First-principles data

Compound, Space group, Case, Method, Result, measured
FeTaO2Se2, P2/m, +0.75% uniaxial strain along [001], PBEsol, magnetic moment 0.0 μB/atom, -
wurtzite InP, P6₃mc, at a pressure of 0.5 GPa, HSE06, calculated smallest direct gap 1.317 eV, "InP (P63mc): band gap = 1.42 eV (nanostructure, 300 K, photoluminescence)"
TiSiO₄, Cmmm, at a pressure of 5 GPa, PBEsol, volume 9 Å³/atom, -
MoO3-II, P21/m, -, GW (G₀W₀@PBE), calculated band gap 3.1 eV, "MoO3 (Pnma): band gap = 2.8 eV (powder, diffuse reflectance)"